formula & symmetry & theory & remark & result & observed \\
\hline
Li2MnFeO4 & P-42_1m & r²SCAN+U & - & calculated least direct gap 1.53 eV & - \\
MgHgF3 & R-3m & r²SCANh & - & magnetic moment 0.0 μB/atom & - \\
LaFeTh2N5 & I4/mcm & DFT (r2SCAN) & - & density 9.24 g/cm³; energy above competing phases 74 meV/atom; cohesive energy 6.27 eV/atom; states at Fermi level 0.21 per eV per atom & - \\
CsScTeS & Pnma & hybrid DFT (HSE06) & - & calculated least direct gap 1.85 eV & - \\
Mn2Fe3Ti3O12 & P1 & r²SCAN+U & - & density 4.79 g/cm³ & - \\
Sc3Ni9In4 & Pm-3m & DFT (r2SCAN) & - & calculated band gap 0.0 eV & - \\
scandium fluoride & P6_3/mmc & r²SCAN+rVV10 & - & formation energy -4.0 eV/atom & ScF3 (Pm-3m): formation enthalpy = -1629.2 kJ/mol, or -4.2214 eV/atom (298 K) \\
Ba2CuF6 & Cmce & DFT (PBEsol) & the magnetic order is undecided & largest atomic moment 0.70 μB; magnetisation 0.09 T; lead of parallel spins over the best other order 0.0 meV per magnetic atom & - \\
Ca2N3 & R-3m & DFT (PBE) & - & magnetic moment 0.1 μB/atom & - \\
BiOBr & C2/m & DFT (PBE) & - & volume 24 Å³/atom & BiOBr (P4/nmm): volume = 20.64 Å³/atom (diffraction) \\
Ca4MgCdSb4 & Cm & hybrid DFT (HSE06) & - & calculated band gap 0.9 eV & - \\
RbEuO2 & R-3m & DFT (r2SCAN) & - & volume 18 Å³/atom & volume = 17.98 Å³/atom (diffraction) \\
Sr3Fe2O5(OH)2 & Cmmm & r²SCAN+rVV10 & - & largest atomic moment 3.57 μB; magnetisation 0.00 T; lead of parallel spins over the best other order -374 meV per magnetic atom & - \\
Lu3Co4Al5 & Pm & DFT (r2SCAN) & - & volume 16 Å³/atom & - \\
VW4GaB2 & I4/mcm & DFT (r2SCAN) & - & magnetic moment 0.0 μB/atom & - \\
MgFeGe2O6 & C2/c & r²SCAN+U & - & largest atomic moment 3.46 μB; magnetisation 0.00 T; lead of parallel spins over the best other order -2 meV per magnetic atom & - \\
Na2AgAs & Cmcm & DFT (r2SCAN) & - & density 4.19 g/cm³; energy above competing phases -57 meV/atom; cohesive energy 2.45 eV/atom & - \\
Pb6SiO8 & F-43m & DFT (r2SCAN) & - & formation energy -1.6 eV/atom & - \\
Ba2MnFeO5 & Cc & DFT (r2SCAN) & - & density 6.03 g/cm³; cohesive energy 5.33 eV/atom & - \\
ordered In0.5Al0.5F3 & P2_1/c & DFT (r2SCAN) & - & calculated band gap 6.3 eV & - \\
SrGa2Te4 & Cccm & hybrid DFT (HSE06) & - & calculated band gap 1.1 eV & SrGa2Te4 (I4/mcm): band gap = 0.93 eV (powder, 295 K, diffuse reflectance) \\
IrMoO4 & P-42_1m & DFT (PBE) & - & largest atomic moment 0.59 μB; magnetisation 0.00 T; lead of parallel spins over the best other order -10 meV per magnetic atom & - \\
colquiriite-type LiCaCrF6 & - & PBE0 & - & band gap by PBE0 6.86 eV & - \\
PuTc2O7 & Cmc2_1 & DFT (r2SCAN) & the magnetic order is undecided & largest atomic moment 3.79 μB; magnetisation 0.37 T; size of the spin polarisation at Fermi level 82 %; lead of parallel spins over the best other order 0.0 meV per magnetic atom & - \\